Computed values

VASP (PBEsol with hybrid band edges) predicts that InAs with 47% GaAs, doped with 10^16.1 cm⁻³ C, grown at 500 °C with anion share 0.6 and 10^−1 bar of hydrogen, annealed at 400 °C has a common logarithm of the number of holes per cubic centimeter of 7.303, an acceptor depth of 0.0179 eV, a log10 of the number of compensating elementary charges per cm³ of 15.75 and a dopant supersaturation of 1.51 eV. RPBE predicts that Sm2CuAuPb2(10-12) (No. 156) (remark: relaxed again to a volume 9% larger than its try's) has a C adsorption energy (RPBE) of 2.71 eV. DFT (r2SCAN) predicts that Tl2Cu2SiS4 (No. 72) has an electronic contribution to the dielectric constant from r2SCAN of 8.45. DFT (LDA) predicts that rock-salt SrO (No. 225) has a volume of 16.2 Å³/atom. Measurements on SrO (Fm-3m) find a volume of 14.99 Å³/atom (diffraction). DFT (PBEsol) predicts that CsCl-type LiMg has a volume of 19.9 Å³/atom. DFT (r2SCAN) predicts that O3-NaScO2 has a volume of 11.7 Å³/atom. Measurements on NaScO2 (R-3m) find a volume of 11.77 Å³/atom (diffraction). band alignment in G0W0 (on r²SCAN's bands) predicts that the (0001) surface of ZrNCl (P-3m1) has a G0W0 ionization potential of the most stable surface of 9.34 eV and a G0W0 electron affinity of 6.67 eV. r²SCAN+U gives Sr8Mn8O21 (No. 10) a maximum local magnetic moment of 3.24 Bohr magnetons, a saturation magnetization of 0.00 T and a ferromagnetic stabilization energy relative to the lowest competing magnetic order of -10 meV per magnetic atom. DFT (r2SCAN) predicts that Ca2Pd3Ga(10-11) (No. 166) has an E_surf of 1.08 J/m2. DFT (r2SCAN) predicts that SrTiF6 (No. 148) has a volume of 12.7 Å³/atom. DFT (r2SCAN) gives Y2NiRh (No. 225) a net magnetic moment μ of 0.00 μB per atom. r²SCAN+rVV10 predicts that MgCdCl4 (No. 10) has a ρ of 3.28 g/cc, an energy relative to competing phases of 10 meV atom⁻¹ and a cohesive energy Ec of 3.22 eV per atom. DFT (r2SCAN) predicts that Na4BaO3 (No. 146) has a net magnetic moment μ of 0.00 μB per atom. r²SCAN+U gives a neutral O vacancy (V_O) in Ag2MnTeO6 (No. 163) (O-rich chemical potentials) an E_f of 2.74 eV. DFT (r2SCAN) predicts that GdPt2B2C (No. 139) has a volume of 12.9 Å³/atom. VASP (PBEsol) gives AlN, doped with 10^16.5 cm⁻³ Mg, grown at 1150 °C with anion share 0.8 and 10^−1 bar of hydrogen, annealed at 800 °C (remark: hydrogen from H2 or its compound with the anion, whichever gives it the lower chemical potential) an acceptor depth of 0.253 eV.